{"formula": "Ga2AlN3", "sg": "P3m1", "case": "+3% biaxial strain in the (0001) plane, other dimensions held", "measured": "Ga2AlN3 (alloy, P63mc): band gap 4.09 eV (film, photoluminescence peak)", "xc": "r²SCAN", "calculated Eg^dir [eV]": 2.353}
{"formula": "antifluorite Na2S", "sg": "Fm-3m", "case": "+2% biaxial strain in the (001) plane, other dimensions held", "xc": "vdW-DF", "calculated Eg^dir [eV]": 2.418}
{"formula": "MgZnO2", "sg": "P-6m2", "measured": "MgZnO2 (alloy, P63mc): band gap 4.5 eV (film)", "xc": "PBEsol+U", "calculated Eg^dir [eV]": 2.794}
{"formula": "perovskite KTO", "measured": "smallest direct gap 4.15 eV (295 K, spectroscopic ellipsometry)", "xc": "WC+SOC", "calculated Eg^dir [eV]": 2.515}
{"formula": "AlInPAs", "sg": "P3m1", "xc": "HSE06@PBE", "calculated Eg^dir [eV]": 1.964}
{"formula": "3C-gallium(III) phosphide", "case": "-1.5% biaxial strain parallel to (001)", "measured": "unstrained GaP (F-43m): smallest direct gap 2.88 eV (0 K, optical absorption)", "xc": "PBE+D3(BJ)", "calculated Eg^dir [eV]": 1.974}
{"formula": "KYS2", "sg": "R-3m", "case": "at 6 GPa", "xc": "r²SCAN", "calculated Eg^dir [eV]": 3.236}
{"formula": "wurtzite zinc sulphide", "measured": "band gap 3.91 eV (2H, 2 K, gap at Gamma)", "xc": "WC", "calculated Eg^dir [eV]": 2.132}